{"formula": "Rb2BaThSe4", "sg": "P2/m", "xc": "DFT-PBEsol", "remark": "without LO-TO splitting", "top optical phonon [cm⁻¹]": 165}
{"formula": "PbCdBr2I2", "sg": "C2/m", "xc": "MACE-MPA-0+D3(BJ) (machine-learned potential)", "remark": "without LO-TO splitting", "top optical phonon [cm⁻¹]": 129}
{"formula": "gamma-TiAl", "sg": "P4/mmm", "case": "[001]–[110] shear strain: +3.6%", "xc": "hybrid DFT (HSE06)", "remark": "without LO-TO splitting", "top optical phonon [cm⁻¹]": 313}
{"formula": "GaAl4P5", "sg": "I-4", "xc": "PET-MAD-S 1.6 (machine-learned potential)", "remark": "without LO-TO splitting", "top optical phonon [cm⁻¹]": 434}
{"formula": "orthorhombic MnFe₂", "sg": "Cmcm", "xc": "MEAM (force field)", "remark": "without LO-TO splitting", "top optical phonon [cm⁻¹]": 250}
{"formula": "alpha-Li₂O", "xc": "PET-OMAD-S (machine-learned potential)", "remark": "without LO-TO splitting", "top optical phonon [cm⁻¹]": 536, "experiment": "highest zone-centre phonon 520 cm⁻¹ (antifluorite, powder, Raman spectroscopy)"}
{"formula": "cubic LiYPtSi", "sg": "F4̄3m", "xc": "DFT-PBEsol", "remark": "without LO-TO splitting", "top optical phonon [cm⁻¹]": 353}
{"formula": "Mg4Se3O", "sg": "P-43m", "case": "on the lattice of Mg4Te3O", "xc": "DFT-PBEsol", "remark": "without LO-TO splitting", "top optical phonon [cm⁻¹]": 297}
{"formula": "CsVOBrCl3", "sg": "P1", "case": "+2% biaxial strain in the (100) plane", "xc": "DFT (r2SCAN)", "remark": "without LO-TO splitting", "top optical phonon [cm⁻¹]": 1065}
{"formula": "cubic Ba₂GaTaO₆", "sg": "Fm3̄m", "xc": "hybrid DFT (HSE06)", "remark": "without LO-TO splitting", "top optical phonon [cm⁻¹]": 807}
{"formula": "RbK3N4F2", "sg": "Cm", "case": "at 5 GPa", "xc": "PET-MAD-S 1.6 (machine-learned potential)", "remark": "without LO-TO splitting", "top optical phonon [cm⁻¹]": 1957}
{"formula": "rhombohedral Li₃MoO₃F₃", "sg": "R3", "case": "(0001) biaxial strain, ε = -2%", "xc": "DFT-PBEsol", "remark": "without LO-TO splitting", "top optical phonon [cm⁻¹]": 928}